Crystal; Space group; lab value; Functional; Formation energy from the elements [eV per atom]
tetragonal LiTlNiF6; No. 102; -; r²SCAN+U; -2.37
cubic Sr3Bi5O12; No. 230; -; r²SCAN; -1.70
orthorhombic La2PdCu3; No. 69; -; r²SCAN; -0.38
tetragonal Ba2OTe; No. 129; -; r²SCAN+rVV10; -2.26
tetragonal Cu5Ag; No. 123; -; r²SCAN; 0.06
monoclinic CrTi2O6; No. 12; -; r²SCAN+U; -2.76
orthorhombic Tb2Al3Ge4; No. 64; -; GGA-PBEsol; -0.49
monoclinic Pd4P; No. 6; -; r²SCAN; -0.41
monoclinic Hf5TiC5; No. 12; -; r²SCAN; -0.94
orthorhombic BaTb2Se4; No. 62; -; r²SCAN; -2.32
cubic CaMg3Ti4O12; No. 204; -; r²SCAN+U; -3.24
tetragonal LiAlTiO4; No. 95; -; r²SCAN+U+rVV10; -3.13
tetragonal Y2Os5P2; No. 123; -; GGA-PBEsol; -0.27
rhombohedral VSb6O12; No. 148; -; r²SCAN; -1.48
alpha-tin monoxide; -; formation enthalpy -68.4 kcal/mol (single crystal, 298 K); r²SCAN0; -1.29
tetragonal ordered In0.75Ga0.25Te; No. 121; -; r²SCAN+rVV10; -0.36
kravtsovite (PdAg2S); -; -; r²SCAN+rVV10; -0.20
AlB2-type tantalum diboride; No. 191; formation enthalpy -52 kcal/mol (AlB2 type, 298 K); r²SCAN; -0.68
cubic Na3LaO3; No. 221; -; r²SCANh; -2.21
tetragonal SrCu4Si3; No. 123; -; r²SCAN; -0.20
trigonal Cu2Zn; No. 164; -; r²SCAN; -0.04
Zr2P3S; P4mm; -; r²SCAN; -1.24
monoclinic Zr6CN5; No. 12; -; r²SCAN; -1.81
tetragonal Cu3AsS4; -; Cu3AsS4 (Pmn21): formation enthalpy -172.2 kJ/mol (powder, 298 K, EMF); r²SCANh; -0.31
hexagonal Sc4GaS3; No. 194; -; r²SCAN; -1.72
Gd3Tl7; Cmmm; -; r²SCAN; -0.34
triclinic CsRe3O6F10; No. 2; -; r²SCAN; -2.29
rhombohedral YThN2; No. 166; -; r²SCAN; -1.82
tetragonal Mg4ZnIn3; No. 123; -; r²SCAN+rVV10; -0.11
Tl6TeS2; P31m; -; vdW-DF-cx; -0.30
cubic Zn3BeSe4; No. 215; -; r²SCAN; -0.85
orthorhombic Pd4Au3; No. 71; -; GGA-PBEsol; -0.07